At the DFT (r2SCAN) level, rhombohedral CoPdNi2 (R3m, no. 160) (+2.4% equibiaxial strain in (0001)) shows an a-axis lattice constant of 2.640 Å, a unit cell dimension c of 24.27 Å, a density of 9.616 g/cm3, a nearest-neighbor distance averaged over all atoms of 2.480 Å, a smallest first-neighbour distance of cobalt of 2.427 Å and a first-shell Co bond distance (max.) of 2.640 Å.
According to DFT (r2SCAN), orthorhombic GaAl4NAs4 (Imm2, no. 44) (at p = 6 GPa) has an a-axis lattice constant of 3.778 Å, a b lattice parameter of 19.10 Å, a unit cell dimension c of 5.205 Å, a density of 4.346 g/cm3, a nearest-neighbor distance averaged over all atoms of 2.202 Å and a mean N-site bond distance (CN = 4) of 2.011 Å.
According to hybrid DFT (HSE06), tetragonal Ba2AgSbO6 (I4/m, no. 87) has an a-axis lattice constant of 5.584 Å, a unit cell dimension c of 9.305 Å, a density of 6.870 g/cm3 and a nearest-neighbor distance averaged over all atoms of 2.141 Å.
According to rVV10, orthorhombic AuHS (Aem2, no. 39) has an a-axis lattice constant of 4.824 Å, a b lattice parameter of 7.295 Å, a unit cell dimension c of 6.331 Å, a density of 6.857 g/cm3, a nearest-neighbor distance averaged over all atoms of 1.695 Å and an average nearest-neighbor distance for sulfur atoms of 1.369 Å.
According to DFT (r2SCAN), orthorhombic B5N3PAs (Imm2, no. 44) has an a-axis lattice constant of 2.864 Å, a b lattice parameter of 2.875 Å, a unit cell dimension c of 20.23 Å, a density of 4.029 g/cm3 and a nearest-neighbor distance averaged over all atoms of 1.729 Å.
According to r2SCAN+D3(BJ), tetragonal TaF4 (I4/mmm, no. 139) (-1% equibiaxial strain in (001)) has an a-axis lattice constant of 4.024 Å, a unit cell dimension c of 7.872 Å, a density of 6.694 g/cm3, a nearest-neighbor distance averaged over all atoms of 1.936 Å, a smallest first-neighbour distance of fluorine of 1.885 Å and a first-shell F bond distance (max.) of 2.012 Å.
According to DFT (r2SCAN), LaTi2CoIr (Cmcm) has an a-axis lattice constant of 6.022 Å, a b lattice parameter of 10.37 Å, a unit cell dimension c of 6.010 Å, a density of 8.595 g/cm3 and a nearest-neighbor distance averaged over all atoms of 2.611 Å.
According to DFT (r2SCAN), trigonal V3WAl2C2 (P3m1, no. 156) has an a-axis lattice constant of 2.921 Å, a unit cell dimension c of 13.21 Å, a density of 7.057 g/cm3 and a nearest-neighbor distance averaged over all atoms of 2.202 Å.
At the DFT (r2SCAN) level, monoclinic Ag2CdGeSeTe3 (Cm, no. 8) (under uniaxial strain of +1% in the [100] direction) shows an a-axis lattice constant of 8.865 Å, a b lattice parameter of 8.892 Å, a unit cell dimension c of 7.617 Å, a density of 5.816 g/cm3, a nearest-neighbor distance averaged over all atoms of 2.588 Å and a smallest first-neighbour distance of selenium of 2.412 Å.
At the DFT (r2SCAN) level, monoclinic Ca2Pb3O8 (C2/m, no. 12) shows an a-axis lattice constant of 11.55 Å, a b lattice parameter of 6.624 Å, a unit cell dimension c of 5.554 Å, a density of 6.947 g/cm3, a nearest-neighbor distance averaged over all atoms of 2.195 Å and a conventional unit-cell parameter β of 111.0 degrees.
At the DFT (r2SCAN) level, tetragonal VRh2Pt (P4/mmm, no. 123) shows an a-axis lattice constant of 3.828 Å, a unit cell dimension c of 3.770 Å, a density of 13.58 g/cm3 and a nearest-neighbor distance averaged over all atoms of 2.686 Å.
According to DFT (r2SCAN), orthorhombic RuPtO4 (Cmmm, no. 65) (+2.4% equibiaxial strain in (001)) has an a-axis lattice constant of 6.536 Å, a b lattice parameter of 6.545 Å, a unit cell dimension c of 3.083 Å, a density of 9.070 g/cm3, a nearest-neighbor distance averaged over all atoms of 1.984 Å and a smallest first-neighbour distance of ruthenium of 1.974 Å.
According to r2SCAN+rVV10, PbSnSeTe (Amm2) (-1% biaxial strain in the (010) plane) has an a-axis lattice constant of 4.432 Å, a b lattice parameter of 4.431 Å, a unit cell dimension c of 12.08 Å, a density of 7.453 g/cm3, a nearest-neighbor distance averaged over all atoms of 2.857 Å and a smallest first-neighbour distance of selenium of 2.666 Å.
When unstrained CdTe (F-43m) is measured, the density is 5.86 g/cm³ (300 K). When unstrained CdTe (zinc blende, F-43m) is measured, a = 6.482 Å. At the DFT (r2SCAN) level, cubic CdTe (under uniaxial strain of -0.5% in the [111] direction) shows an a-axis lattice constant of 6.554 Å, a density of 5.664 g/cm3, a nearest-neighbor distance averaged over all atoms of 2.835 Å, a smallest first-neighbour distance of cadmium of 2.835 Å, a first-shell Cd bond distance (max.) of 2.839 Å and an average strain perpendicular to the loading direction of 0.144 %.
According to DFT (r2SCAN), LaAgZnGa2 (F222) has an a-axis lattice constant of 6.171 Å, a b lattice parameter of 6.190 Å, a unit cell dimension c of 10.64 Å, a density of 7.383 g/cm3, a nearest-neighbor distance averaged over all atoms of 2.701 Å and an average distance between Zn and its 4 nearest neighbours of 2.604 Å.
In the lab, Nb3In (Pm-3n) shows a = 5.303 Å (A15, high-pressure synthesised). According to DFT (r2SCAN), A15 Nb3In has an a-axis lattice constant of 5.309 Å, a density of 8.733 g/cm3, a nearest-neighbor distance averaged over all atoms of 2.733 Å, a smallest first-neighbour distance of niobium of 2.655 Å and a first-shell Nb bond distance (max.) of 3.251 Å.